Calculated properties

- PtPdGe (space group Pm): PET-OMAD-S (machine-learned potential) bulk modulus 183 GPa
- L12 FePd₃: PBE bulk modulus 170 GPa; vs observed: bulk modulus 188 GPa (atomically ordered cubic (Cu3Au type), single crystal, high-pressure single-crystal neutron diffraction)
- rocksalt NaBr: optB88-vdW bulk modulus 23 GPa; vs observed: bulk modulus 19.9 GPa (rocksalt, 293 K)
- NiIr₂Si₆ (space group I4/mmm): PET-OMat-S (machine-learned potential) bulk modulus 167 GPa